Computed values

BiP3Se2Te4 (Imm2), at 4 GPa; PBEsol; calculated band gap: 0.00 eV
AlLiPBr (P6_3mc), using the LiAlPCl cell parameters; PBEsol; N(E) within ~0.2 eV of EF: 0.245 states/eV per atom
Ni3CdO4 (Pm-3m), -0.5% uniaxial strain parallel to [111]; PBEsol (remark: doubtful); net spin moment: 0.20 μB per atom
NiCo2Ta3Si3 (P3m1); r²SCAN; N(E) within ~0.2 eV of EF: 0.387 states/eV per atom
ordered Ge0.25Si0.75 (R3m); PET-MAD-S 1.6 (machine-learned potential) (remark: without LO-TO splitting); top zone-centre optical mode: 495 cm-1; vs observed: Ge0.25Si0.75 (diamond-type random alloy, Fd-3m): highest zone-centre phonon = 502 cm⁻¹ (film, 300 K, Raman scattering)
NiCoRu (P2_1/m); PBEsol; smallest first-neighbour distance of cobalt: 2.469 Å; maximum distance from Co to its first-shell neighbors: 2.558 Å
NiPdSi4 (R-3m); PET-OMat-S (machine-learned potential) (remark: doubtful: it relaxed to a cell whose proportions differ from the given one's by over 8%); wavenumber of the lowest-lying optical phonon at the Brillouin zone centre (negative if imaginary): 60.06 cm-1
PtWS4 (P-6m2); PBE+D3(BJ); N(E) within ~0.2 eV of EF: 0.526 states/eV per atom